HSE06@PBE predicts that an ultrathin sheet of monoclinic ZrSnN2Cl2 (#12) (2 layers) has a calculated energy band gap of 2.6 eV.
LDA predicts that rhombohedral MoW2N3 (#155) has a density of electronic states g(E) within roughly 0.4 eV on either side of the Fermi level of 0.542 states/eV per atom.
PBEsol gives a neutral Ta vacancy (site 2 of 2) in TiWTa4Al18 (Cmmm) (48-atom cell) an average outward displacement of the defect's nearest neighbors of -0.034 Å and a maximum change in position of a host atom of 0.148 Å.
PBE predicts that triclinic W2MoTeO12 (#1) has an average electron effective mass of 0.76 m_e.
PBEsol predicts that a Sb atom occupying a Ge lattice site (site 3 of 4) in monoclinic Ge4Si3C3 (#8) (1 in 12) (remark: doubtful) has an energy of substitution of 1.7 eV.
PBE predicts that rhombohedral Au2InSnSb2 (#160) has a density of electronic states g(E) within roughly 0.4 eV on either side of the Fermi level of 0.421 states/eV per atom.
r²SCAN predicts that a (100)-oriented surface of monoclinic PtNiSiGe (#4) (10.8 Å film) has a WF of 4.9 eV.
As measured, Al4C3 (R-3m) has a band gap of 3.0 eV (approximate value). PBE0 gives rhombohedral Al4C3 (R-3m) a calculated width of the largest electronic gap close to E_F of 2.891 eV and a calculated HOMO-LUMO gap of 2.891 eV.
PBEsol gives In3GaN4 (Pm) a unit-cell parameter a of 5.578 Å, a b of 3.434 Å and a c-axis length of 5.981 Å.
MACE-MPA-0 (machine-learned potential) gives a neutral O vacancy (next to 3 Sn) in Sn3SiO8 (Cmmm) (24-atom cell, from the pure elements) a defect formation enthalpy ΔH_f of 4.5 eV.
PBE predicts that tetragonal ordered Ge0.8Si0.2 (#119) has a unit-cell parameter a of 4.031 Å and a c-axis length of 28.52 Å.
PET-MAD-S 1.6 (machine-learned potential) predicts that trigonal Al5GaN6 (#157) has a V/N of 11 Å3/atom.
PBE predicts that a neutral Cl vacancy in rhombohedral BaHfCCl (#160) (28-atom cell) has an average outward displacement of the defect's nearest neighbors of -0.039 Å and a maximum change in position of a host atom of 0.039 Å.
r²SCAN gives a neutral Mg vacancy in MgCuAl2 (Cmcm) (32-atom cell, from the pure elements) a defect formation enthalpy ΔH_f of 1.4 eV.
PET-OMat-S (machine-learned potential) predicts that the (100) surface of ZrTiSi2 (Pmn21) (3.7 Å film) has a γ_surf of 1.8 J m-2.
SevenNet-0 (machine-learned potential) predicts that the (100) surface of ZrGeTe (P4/nmm) (11.6 Å film) has a γ_surf of 1.0 J m-2.
SevenNet-l3i5 (machine-learned potential) gives a (11-20)-oriented surface of trigonal InAlNSb (#156) (7.8 Å film) a γ_surf of 0.2 J m-2.
LDA predicts that a (010)-oriented surface of orthorhombic CoNiAlAs (#26) (11.4 Å film) has a density of electronic states g(E) within roughly 0.2 eV on either side of the Fermi level of 0.460 states/eV per atom.
HSE03 gives a (001)-oriented surface of tetragonal scheelite BiVO4 (5.8 Å film) a calculated energy band gap of 3.7 eV.
revTPSS predicts that a (100)-oriented surface of orthorhombic Ga2AlAsSb2 (#44) (8.6 Å film) (remark: doubtful: it includes the strain energy of another functional's geometry) has a γ_surf of 0.5 J m-2.
PBE predicts that a neutral As interstitial in CuPt-ordered Ga2PAs (R3m) (28-atom cell) has a maximum change in position of a host atom of 1.081 Å.
PBEsol predicts that rhombohedral CoAl (#166) (remark: doubtful) has a density of electronic states g(E) within roughly 0.4 eV on either side of the Fermi level of 0.451 states/eV per atom.
SCAN predicts that Ru substituting for Fe in LaFe4P12 (Im-3) (25% Ru) has a density of electronic states g(E) within roughly 0.4 eV on either side of the Fermi level of 0.244 states/eV per atom.
PBE predicts that an In atom occupying a C lattice site in orthorhombic CSi7 (#25) (1 in 4) (remark: doubtful: it includes the strain energy of another functional's geometry) has an energy of substitution of 0.2 eV.
PBE+D3(BJ) gives Ga substituting for Sn (site 1 of 3) in TiSn3S3Se5 (P3m1) (1 in 9) a calculated HOMO-LUMO gap of 0.000 eV.
Experimentally, AlAs (F-43m) has an electron affinity of 3.5 eV (approximate value). PBE predicts that a (110)-oriented surface of zinc-blende AlAs (6.1 Å film) has an electron affinity χ of 5.0 eV.
Experimentally, undoped SrTiO3 (Pm-3m) has a band gap of 3.2 eV (powder, photoelectrochemical photocurrent spectrum). PBE gives a neutral Ti vacancy in orthorhombic SrTiO3 (#38) (30-atom cell) a calculated width of the largest electronic gap close to E_F of 2.095 eV and a calculated HOMO-LUMO gap of 0.000 eV.
PET-OMAD-S (machine-learned potential) predicts that monoclinic Tl2ZnICl3 (#4) has a shear sound speed (polycrystalline) of 0.808 km/s and an elastic-constant Debye temperature T_D of 86.26 K.
MACE-MPA-0+D3(BJ) (machine-learned potential) gives an As atom occupying a S lattice site (next to 3 Zr) in trigonal ordered Zr0.5Ti0.5S2 (#164) (1 in 16) an energy of substitution of 2.1 eV.
PET-MAD-S 1.6 (machine-learned potential) predicts that monoclinic ordered PdGe0.5Si0.5 (#4) has a formation energy from the elements of -0.3 eV/atom.
MACE-MPA-0 (machine-learned potential) predicts that orthorhombic TiSnSe4 (#74) has a V/N of 26 Å3/atom.
rev-vdW-DF2 predicts that the (001) surface of WPt (Pmma) (15.0 Å film) has a density of electronic states g(E) within roughly 0.2 eV on either side of the Fermi level of 0.756 states/eV per atom.